First-principles data

LDA run on Mg2 N2 Ni1 [C2/m] (remark: doubtful: it includes the strain energy of another functional's geometry) finished: formation energy from the elements = -0.55 eV atom⁻¹
MACE-MPA-0 (machine-learned potential) run on HfNi2Cu [I4/mmm] finished: bulk modulus B_0 = 166 GPa
MEAM (force field) run on Pd5 Ti3 [P4/mmm] (remark: without LO-TO splitting) finished: highest-frequency Γ mode without LO–TO splitting = 264 cm-1
BLYP run on Pd1 Pt1 Ti1 Zn1 [I-4m2] finished: atomic volume = 15.8 A^3/atom
r²SCAN+rVV10+SOC run on Au2 Pt1 Zn1 [I4/mmm] finished: density of states within about 0.4 eV of the Fermi energy = 0.319 states/eV per atom
HSE06 run on C1 Mg2 Rh6 [Fm-3m] finished: atomic volume = 13.3 A^3/atom
HSE06+D3(BJ) run on CrSiTe3 [R-3], +1.6% uniaxial strain along [1-100] finished: calculated band gap = 0.83 eV; vs experimental value: unstrained CrSiTe3 (layered rhombohedral R-3): band gap = 0.4 eV (single crystal, 300 K, UV-visible absorption)
r2SCAN run on Cs3Ag2Br [P4/mmm] finished: formation energy from the elements = -0.63 eV atom⁻¹
rVV10 run on As2 O1 Se2 [C2/m] finished: atomic volume = 22.4 A^3/atom
PBEsol run on Cu1 Pt2 Si1 [P4/mmm] finished: density of states within about 0.2 eV of the Fermi energy = 0.363 states/eV per atom, mean magnitude of the group velocity on the Fermi surface = 6.353 10⁵ m/s, G_H = 43.52 GPa, E_VRH = 122.1 GPa, elastic stiffness c11 = 255.8 GPa, elastic stiffness c12 = 188.3 GPa
rev-vdW-DF2 run on TaVWRu [P4mm], -4.5% uniaxial strain along [110] finished: atomic volume = 14.9 A^3/atom
r2SCAN run on C3 Ir2 N1 Pt2 Sr4 [Fmmm] finished: formation energy from the elements = -0.45 eV atom⁻¹
HSE06 run on L21 Rh2CuSn finished: density of states within about 0.2 eV of the Fermi energy = 0.295 states/eV per atom, mean magnitude of the group velocity on the Fermi surface = 7.052 10⁵ m/s
PET-OMat-S (machine-learned potential) run on B1 Sc2 [R-3m], on the lattice of Y2B (remark: doubtful: it relaxed to a cell whose proportions differ from the given one's by over 8%) finished: lowest ω_opt(Γ) (< 0 if imaginary) = 197.3 cm-1
EAM (force field) run on Fe1 Pd1 Pt2 [P4/mmm], +0.75% uniaxial strain along [110] finished: E_strain = 0.514 meV atom⁻¹, σ (uniaxial, tension positive) = 1.563 GPa
HSE06+D3(BJ) run on Nb1 Se6 Ti2 [R-3] finished: density of states within about 0.4 eV of the Fermi energy = 0.341 states/eV per atom, maximum zone-centre vibrational frequency of the computational cell = 344.2 cm-1
PBEsol run on Ag2 Ge1 Hg1 S3 Te1 [Cm] finished: atomic volume = 24.2 A^3/atom
r2SCAN run on MgSO4 [I-4], +0.5% uniaxial strain along [001] (remark: without LO-TO splitting) finished: highest-frequency Γ mode without LO–TO splitting = 1125 cm-1; vs experimental value: unstrained MgSO4 (Pnma): highest zone-centre phonon = 1256 cm⁻¹ (powder, Raman spectroscopy)
HSE06 run on Ag3 V1 [Pm-3m], on the lattice of VPd3 finished: density of states within about 0.2 eV of the Fermi energy = 0.294 states/eV per atom, spin polarization around the Fermi energy = -17.16 %, largest local spin magnetic moment μ_spin = 2.940 Bohr magnetons
r2SCAN run on Cr1 Ta4 [R-3m] finished: density of states within about 0.2 eV of the Fermi energy = 1.065 states/eV per atom
HSE06 run on C4 Co4 Lu3 Y1 [I-42m] finished: calculated band gap = 0.00 eV
TM run on ordered Ba0.5Sr0.5NbO3 [Fm-3m], at 7.5 GPa finished: atomic volume = 13.0 A^3/atom
PET-MAD-S 1.6 (machine-learned potential) run on C3 Ge1 Nb1 Si2 Sn1 [Cm] finished: bulk modulus B_0 = 138 GPa
MACE-MPA-0 (machine-learned potential) run on B3 C1 Hf4 [P4/mmm] finished: atomic volume = 13.9 A^3/atom